First-principles data

formula & space group & system & method & remark & result & measured \\
\hline
Pt-Cu-Al compound PtCuAl & I4mm & at 3 GPa & DFT (PBEsol) & - & theoretical energy band gap 0.00 eV & - \\
YNbO4 & I41md & - & PET-OMat-S (machine-learned potential) & - & volume 13.6 Å^3/atom & YNbO4 (C2/c): volume 12.22 Å³/atom (diffraction) \\
Ge$_{4}$SSe$_{2}$Te & Pm & - & HSE06@PBE & - & theoretical energy band gap 1.00 eV & - \\
Ce$_{2}$FeAlO$_{6}$ (cerium iron aluminum oxide) & P4/mmm & - & DFT (PBE) & - & E$_{f}$ -2.65 eV atom⁻¹ & - \\
4H-ZnS & - & - & PET-MAD-S 1.6+D3(BJ) (machine-learned potential) & - & volume 19.3 Å^3/atom & volume 19.81 Å³/atom (4-layer polytype, diffraction) \\
Ga$_{2}$NP & P-6m2 & - & rev-vdW-DF2 & doubtful & DOS within ~0.2 eV of E$_{F}$ 0.065 states/eV per atom & - \\
half-Heusler ScPtSb & - & - & DFT (PBE) & - & volume 21.7 Å^3/atom & - \\
NiFe & R-3m & - & WC & - & DOS within ~0.2 eV of E$_{F}$ 1.056 states/eV per atom; mean magnitude of the group velocity on the Fermi surface 3.345 10⁵ m/s; degree of spin polarisation around E$_{F}$ -25.19 %; highest spin moment of any atom 2.201 μ_B & NiFe (alloy, Fm-3m): ordered moment 2.6 μB (for Fe, neutron diffuse scattering) \\
RuCoPt2Si8 & P4mm, no. 99 & - & MACE-MPA-0 (machine-learned potential) & without LO-TO splitting & maximum zone-center phonon frequency (no LO-TO splitting) 349 cm^-1 & - \\
Ga$_{2}$CS & P3m1 & - & DFT (PBE) & without LO-TO splitting & maximum zone-center phonon frequency (no LO-TO splitting) 618 cm^-1 & - \\
CSi$_{5}$N$_{8}$ & I-4 & -1.5% uniaxial strain along [001] & GFN1-xTB (tight binding) & - & average electron effective mass 0.94 m0 & - \\
Zr$_{4}$S$_{5}$Se$_{3}$ & - & sheet & DFT (PBE) & - & electron affinity (EA) 5.27 eV & - \\